Computed values

PET-OMAD-S (machine-learned potential) run on CuCo2AlO4 (C2/m), +0.75% isotropic strain within the (001) plane finished: cell volume per atom = 10 Å³ per atom
PET-OMat-S (machine-learned potential) run on B2 CuZr, uniaxial strain ε = +1% along [110] finished: cell volume per atom = 17 Å³ per atom
PET-OMAD-S (machine-learned potential) run on CsCl-type AgZn finished: cell volume per atom = 15 Å³ per atom [measured: volume = 15.72 Å³/atom (diffraction)]
DFT-r2SCAN run on Li2AuSb (F-43m) finished: cell volume per atom = 18 Å³ per atom [measured: volume = 16.71 Å³/atom (diffraction)]
PET-OMat-S+D3(BJ) (machine-learned potential) run on Cd4Te3Se (P-43m) finished: cell volume per atom = 33 Å³ per atom
DFT (LDA) run on AlBNP (P3m1) finished: cell volume per atom = 13 Å³ per atom
MS2 run on Sr2CrN3 (P-1), under 12 GPa finished: cell volume per atom = 14 Å³ per atom [measured: Sr2CrN3 (P-1) at ambient pressure: volume = 15.60 Å³/atom (173 K, diffraction)]
Tersoff (force field) run on GeSi3 (Cm), -2% isotropic strain within the (001) plane finished: cell volume per atom = 20 Å³ per atom
vdW-DF-cx run on RuNiSi2 (P21) finished: cell volume per atom = 12 Å³ per atom
PBE+U run on Eu2GeS4 (P21) finished: cell volume per atom = 26 Å³ per atom [measured: Eu2GeS4 (P21/m): volume = 24.56 Å³/atom (diffraction)]
DFT-r2SCAN run on RuPd2Co3Si3 (Amm2) finished: cell volume per atom = 12 Å³ per atom
DFT-PBEsol run on Ga2TeS (R-3m), -1% isotropic strain within the (10-10) plane finished: cell volume per atom = 21 Å³ per atom
DFT-PBEsol run on PbZrO3 (lead zirconate) (Pnma) finished: cell volume per atom = 14 Å³ per atom [measured: PbZrO3 (Pbam): volume = 14.25 Å³/atom (300 K, diffraction)]
GFN1-xTB (tight binding) run on wurtzite indium nitride finished: cell volume per atom = 17 Å³ per atom [measured: volume = 15.39 Å³/atom (diffraction)]
DFT-PBEsol run on PrPt4In (F-43m), +1% isotropic strain within the (001) plane finished: cell volume per atom = 18 Å³ per atom
PET-MAD-S 1.6+D3(BJ) (machine-learned potential) run on TiCl4 (titanium tetrachloride) (P2/c), -2.4% isotropic strain within the (001) plane finished: cell volume per atom = 24 Å³ per atom [measured: unstrained TiCl4 (P21/c): volume = 29.62 Å³/atom (150 K, diffraction)]